Calculated properties

With HSE06 hybrid DFT, we obtain for monoclinic Cu2 Mo1 O5 (C2/m) a volume of 13.8 Å³ per atom.
Calculations on tetragonal Ca3 Pt4 Y1 (I4/mmm) with r2SCAN meta-GGA yield a shear modulus μ of 35 GPa and a Young's modulus of 93 GPa.
With r2SCAN meta-GGA, we obtain for the (011) surface of Ca3Cu4Si4 (Immm) a specific surface energy of 1.10 J/m2.
With r2SCAN meta-GGA, we obtain for tetragonal Ni1 Pt2 Sc4 (I4/mmm) a volume of 18.1 Å³ per atom.
With r2SCAN meta-GGA, we obtain for the (1 1 0) surface plane of cubic IrSi (iridium monosilicide) (P2_13) an electron work function of 4.98 eV. As measured, IrSi (Pnma) has a work function of 5.08 eV (photoemission in UHV).
Calculations on chalcopyrite BeSiAs2 (I-42d) with strained cells' levels (r²SCAN, without spin-orbit coupling) yield a conduction-band deformation potential of 2.6 eV.
Calculations on the (010) surface of Ir2BrCl5 (Cm) with r2SCAN meta-GGA yield a specific surface energy of 0.67 J/m2.
With r2SCAN meta-GGA, we obtain for HfNbInC (P-3m1) a volume of 16.7 Å³ per atom.